[r2SCAN meta-GGA] Ti2GeC MAX phase in P6_3/mmc: heat of formation = -0.89 eV/atom
[r2SCAN meta-GGA] Ni3MgCa2N3 in P4_2/mmc (remark: the magnetic order is undecided): magnetic moment = 0.21 Bohr magnetons per atom
[HSE06 hybrid DFT] BYNO in Fm-3m: calculated minimum vertical gap between the valence and conduction bands = 4.55 eV, calculated density = 6.11 g/cm3, energy relative to the most stable decomposition products = -46 meV per atom; vs experiment: band gap = 3.8 eV (powder, diffuse reflectance), density = 6.11 g/cm³
[r²SCAN with the coupling to phonons] Ir3Rh2Sr2B4 in Fmmm: Sommerfeld constant γ from r2SCAN = 10.86 mJ/(mol K²)
[r2SCAN meta-GGA] copper(II) sulfide in P-6m2: heat of formation = -0.28 eV/atom; vs experiment: CuS (P63/mmc): formation enthalpy = -53.14 kJ/mol, or -0.2754 eV/atom (298 K)
[r²SCAN+rVV10] YCsSe4 in P4/nbm: Brillouin figure (n⁷p²/ρv)_max = 1374 10⁻⁹ m² s/kg, pressure dependence of the mean index of refraction d⟨n⟩/dP = 29.29 10⁻³ per GPa, maximum stress-optic coefficient = 42.15 per TPa, largest longitudinal-mode acousto-optic figure of merit = 88.39 10⁻¹⁵ s³/kg
[DFT (PBEsol)] Y5S4 in R-3m: PBEsol (∂P/∂T)_V at 300 K = 2.90 MPa/K, magnitude of the PBEsol isochoric thermal pressure coefficient γ_V at 300 K = 2.90 MPa/K
[r²SCAN+rVV10] Bi3SBr3 in C2/m: CBM effective mass = 0.38 mₑ
[r²SCAN+rVV10] mixed-valence perovskite AuCsI3: magnetic moment = 0.00 Bohr magnetons per atom
[r2SCAN meta-GGA] LuCsS2 in P-3m1 (remark: without LO-TO splitting): ω_max(Γ) = 284 cm^-1
[r2SCAN meta-GGA] In3ZrY3Lu in P-31m: magnetic moment = 0.00 Bohr magnetons per atom
[HSE06 hybrid DFT] double perovskite NbLuBa2O6: calculated bandgap energy = 4.53 eV
[r2SCAN meta-GGA] InMgSr in Pnma: magnetic moment = 0.00 Bohr magnetons per atom
[HSE06+D3] ZrSe2S in P2_1/m: calculated bandgap energy = 1.14 eV
[linear response in PBEsol] GaHgCa2 in Fm-3m: λ_e-ph = 0.47
[r2SCAN meta-GGA] InZnBaP2 in R-3m: electron density-of-states effective mass = 0.464 mₑ, lightest principal electron mass = 0.172 mₑ, largest principal value of the conduction-band effective mass tensor = 4.224 mₑ, splitting between the lowest and next conduction bands at the conduction band minimum = 0.64 eV, hole density-of-states effective mass = 0.322 mₑ, lowest hole effective mass in any crystal direction = 0.135 mₑ
[a calculation of effective masses (r²SCAN on HSE06's structure, without spin-orbit coupling)] AgNa3S2 in Ibam: average hole effective mass (r2SCAN) = 1.62 mₑ, electron density-of-states effective mass = 0.41 mₑ, lightest principal electron mass = 0.37 mₑ, largest principal value of the conduction-band effective mass tensor = 0.48 mₑ, splitting between the lowest and next conduction bands at the conduction band minimum = 0.77 eV, hole density-of-states effective mass = 2.65 mₑ
[phonons alone in PBEsol, at 300 K] Al3Ir4Mg in Im-3m: electronic mean free path ℓ at T = 300 K = 99.9 nm
[r²SCAN+rVV10] lutetium sulfide in Pnma: magnetic moment = 0.00 Bohr magnetons per atom
[r2SCAN meta-GGA] Ba2Tl2O3 in R-3m: magnetic moment = 0.00 Bohr magnetons per atom
[r2SCAN meta-GGA] Ag3S8 in R-3: calculated density = 4.22 g/cm3, atomization energy per atom = 2.90 eV/atom, N(E_F) = 0.684 per eV per atom
[DFT (PBEsol)] Tl2MgLi in Fm-3m: magnetic moment = 0.00 Bohr magnetons per atom
[r²SCAN+rVV10] BeK2Cl4 in I-42m: volume = 26.3 Å³/atom
[r2SCAN meta-GGA] GaRh2Mg in Fm-3m: magnetic moment = 0.00 Bohr magnetons per atom